{"formula": "MgLi2OF2", "sg": "I4/mmm", "xc": "r2SCAN", "net moment [μB/atom]": 0.00}
{"formula": "BaTlOBr", "sg": "Pmmn", "xc": "rev-vdW-DF2", "volume [Å³/atom]": 28.4}
{"formula": "C15 Pt2La", "sg": "Fd-3m", "xc": "r2SCAN", "density [g/cm³]": 14.71, "energy above competing phases [meV/atom]": 12, "cohesive energy [eV/atom]": 6.24, "states at Fermi level [per eV per atom]": 0.30}
{"formula": "FeB-type titanium monoboride(1 0 1) slab", "xc": "r2SCAN", "surface energy [J/m2]": 3.04}
{"formula": "potassium pentafluorodistannate(II)", "sg": "P3", "xc": "r2SCAN", "density [g/cm³]": 4.17, "energy above competing phases [meV/atom]": 7, "cohesive energy [eV/atom]": 4.07}
{"formula": "Lu9Na5K4O18", "sg": "P-3m1", "xc": "HSE06", "computed band gap [eV]": 5.50}
{"formula": "Si: the Si(001) surface with 3 O added, structure af8ced", "xc": "Our DFT code (PBEsol)", "energy from the start [eV]": -0.96}
{"formula": "TaO5As", "sg": "P4/n", "case": "neutral vacant oxygen site, O-rich growth conditions", "xc": "r2SCAN", "defect formation energy [eV]": 2.59}
{"formula": "Ga3Pt4Li", "sg": "P4/mmm", "xc": "PBE", "volume [Å³/atom]": 14.7}
{"formula": "Bi4TlO4Cl7", "sg": "C222_1", "xc": "HSE06+D3", "volume [Å³/atom]": 20.4}
{"formula": "BaAl3", "sg": "R-3m", "xc": "r2SCAN", "energy of formation [eV/atom]": -0.21}
{"formula": "Sn incorporated into Al40Ga4In4N48", "xc": "HSE (32% exact exchange)", "energy over the unstrained binaries [meV per cation]": 53}
{"formula": "rocksaline WMgN2", "xc": "r2SCAN", "density [g/cm³]": 10.13, "cohesive energy [eV/atom]": 5.89}
{"formula": "AlGa2InAs4", "sg": "Pmn2_1", "xc": "r2SCAN+rVV10", "net moment [μB/atom]": 0.00}
{"formula": "PtYGe2", "sg": "Immm", "xc": "PBEsol", "computed band gap [eV]": 0.00}
{"formula": "TmPd2In", "sg": "Fm-3m", "xc": "r2SCAN", "remark": "4f moments left out", "net moment [μB/atom]": 0.00}
{"formula": "tin monosulfide", "sg": "P2_13", "expt.": "SnS (Pnma): volume = 24.31 Å³/atom (diffraction)", "xc": "r2SCAN", "volume [Å³/atom]": 27.6}
{"formula": "ZnCuNi3Sr", "sg": "P-6m2", "xc": "r2SCAN", "energy of formation [eV/atom]": -0.10}
{"formula": "lanthanum bismuthide(1 0 0) slab", "sg": "Fm-3m", "xc": "r2SCAN+rVV10", "surface energy [J/m2]": 0.64}
{"formula": "ScNa2Br4F", "sg": "I4/m", "xc": "r2SCAN+rVV10", "computed least direct gap [eV]": 3.78}
{"formula": "RuGa (B2) with the Ga-richness parameter set to 0.8", "xc": "VASP (PBEsol)", "share of {100} facets [%]": 89.1, "share of the leading facets [%]": 89.1, "spread of the work function [meV]": 97, "mean surface stress [N/m]": -1.52}
{"formula": "VAg3S4", "sg": "Pmn2_1", "xc": "r2SCAN", "volume [Å³/atom]": 22.1}
{"formula": "zinc disulfide", "sg": "P-42_1m", "xc": "r2SCAN", "electronic permittivity by r2SCAN": 5.09}
{"formula": "ScRbO2", "sg": "R-3m", "xc": "HSE06", "computed band gap [eV]": 4.92}